Computed values

We ran SevenNet-l3i5 (machine-learned potential) on hcp Mg and found that its volume is 22.9 Å³/atom. In the lab, Mg (P63/mmc) shows a volume of 23.24 Å³/atom (diffraction).
When WTiC (R3m) is calculated with DFT-PBE, the volume is 12.7 Å³/atom.